orthorhombic Ag4AuIn (Cmmm), (100) slab, 4.1-Å-thick slab
functional: r2SCAN+SOC
remark: doubtful
density of states N(E) averaged over approximately EF ± 0.2 eV: 0.414 states/eV per atom

tetragonal I4SeTl2 (I4/mmm), (101) slab, 17.6-Å-thick slab
functional: TASK
E_vac − E_CBM: 3.49 eV

GaMnSn, slab cut parallel to the (001) plane, roughly 12 Å in thickness, outermost Sn sites occupied by Ge
functional: HISS
magnetization M: 1.32 μB/atom

La2RuSi (R3m), neutral B interstitial, 28-atom cell, from the pure elements
functional: HSE
remark: doubtful: it includes the strain energy of another functional's geometry
energy of formation: 0.71 eV

cubic InNiSb (F-43m)
functional: DFT-LDA
theoretical band gap: 0.00 eV

VRh3Ga2 (P4/mmm), (110) surface, 4.0 Å film
functional: HSE12s
theoretical band gap: 0.00 eV

monoclinic C5MoTa2Zr2 (C2/m)
functional: BEEF-vdW
density of states N(E) averaged over approximately EF ± 0.4 eV: 0.301 states/eV per atom

orthorhombic Ge2Ni6Si2Ti (Amm2)
functional: HSE
theoretical band gap: 0.00 eV

tetragonal BNiRh2Sc (P4/mmm), Rh_Sc×, vs. pure elements, 30 atoms/cell
functional: PET-OMat-S (machine-learned potential)
energy of formation: 4.53 eV

CsTiO6I (P312)
functional: HSE
average volume per atom: 17.5 Å3/atom

Sn3Ge4Si5 (Pm), P substituting for Ge (next to 2 Ge and 2 Si), 1 in 8
functional: r2SCAN+SOC
remark: doubtful: it includes the strain energy of another functional's geometry
ΔE_sub: 0.54 eV

orthorhombic AlAs2Ga2P (Imm2), (010) slab, 7.9-Å-thick slab
functional: HSE06@PBE
theoretical band gap: 1.78 eV

orthorhombic BrClPb (Pnma), (110) slab, 7.8-Å-thick slab
functional: HSEsol
theoretical minimum direct energy gap: 4.201 eV

W5As4 (I4/m), (110) surface, 6.8 Å film
functional: r²SCAN
density of states N(E) averaged over approximately EF ± 0.2 eV: 0.609 states/eV per atom

monoclinic BaCF (C2/m), B_C, site fraction 1/8
functional: PBEsol+D3(BJ)
remark: doubtful: it includes the strain energy of another functional's geometry
ΔE_sub: 2.08 eV

monoclinic Al3As2GaSb2 (Cm)
functional: DFT-LDA
transverse wave speed cT in a polycrystalline solid: 2.882 km/s
θD from elastic constants: 325.2 K

tetragonal LaO4V (I41/a), (001) slab, 11.9-Å-thick slab
functional: r²SCAN
theoretical band gap: 3.35 eV
experiment: bulk LaO4V (monoclinic monazite, P21/c): band gap = 3.5 eV (powder)

trigonal H6Mg2Sr (P-31m), (10-11) slab, 10.0-Å-thick slab
functional: r²SCAN
E_surf: 0.48 J m⁻²

cubic GaIr2Ni (Fm-3m)
functional: r2SCAN+rVV10
density of states N(E) averaged over approximately EF ± 0.4 eV: 0.644 states/eV per atom
DOS spin polarization near EF: -53.53 %
maximum site-projected spin moment: 1.067 Bohr magnetons

AlCo2Ga, slab cut parallel to the (110) plane, roughly 8 Å in thickness, outermost Al sites occupied by Mn
functional: HSE
magnetization M: 0.99 μB/atom

orthorhombic AlIrO4 (Cmmm), (100) slab, 9.3-Å-thick slab
functional: HSE
remark: doubtful: it includes the strain energy of another functional's geometry
E_surf: 2.44 J m⁻²

L12 Fe3Ga, (311) slab, 6.5-Å-thick slab
functional: GGA-PBEsol
magnetization M: 1.77 μB/atom

orthorhombic GaIn5P3Sb3 (Pmm2)
functional: GGA-PBEsol
theoretical band gap: 0.00 eV

orthorhombic Al3Ni5 (Cmmm)
functional: PET-OMat-S (machine-learned potential)
formation energy: -0.57 eV/atom

monoclinic Se8Ti5 (C2/m), B_i×, supercell of 26 atoms
functional: HSE
density of states N(E) averaged over approximately EF ± 0.4 eV: 0.371 states/eV per atom

monoclinic O3SrTc (C2/m), Bi_Tc, site fraction 1/6
functional: TM
remark: doubtful: it includes the strain energy of another functional's geometry
ΔE_sub: 3.14 eV

tetragonal MgTe (P42/mnm), (100) slab, 11.6-Å-thick slab
functional: HSEsol
E_vac − E_CBM: 3.35 eV

trigonal CdSSe5Zn5 (P3m1), Ga_Zn (site 1 of 5), site fraction 1/15
functional: HSE
remark: doubtful
total magnetization of the cell: 0.500 Bohr magnetons
maximum site-projected spin moment: 0.154 Bohr magnetons

PdAu (C2/m), neutral Au-on-Pd antisite, 36-atom cell, Au-rich
functional: HSE
remark: doubtful: it includes the strain energy of another functional's geometry
energy of formation: -0.23 eV

hexagonal CuGa2Ti6 (P-62m)
functional: HSE12
density of states N(E) averaged over approximately EF ± 0.4 eV: 0.611 states/eV per atom

monoclinic Mg2O5SrZn2 (C2/m)
functional: r²SCAN
D_calc: 5.082 g/cm³
⟨dNN⟩: 2.110 Å
a-axis length: 9.995 Å
unit-cell edge length b: 3.080 Å
unit cell dimension c: 8.137 Å
lattice parameter β (conventional cell): 115.1 degrees

rhombohedral NiPt2Sc4Zn (R-3m)
functional: GGA-PBEsol
density of states N(E) averaged over approximately EF ± 0.4 eV: 0.693 states/eV per atom